DFT results

* HfO₂ in #137: PET-OMAD-S (machine-learned potential) (remark: without LO-TO splitting) top optical phonon 654 cm-1; vs measured: HfO2 (P21/c): highest zone-centre phonon 773 cm⁻¹ (Raman scattering)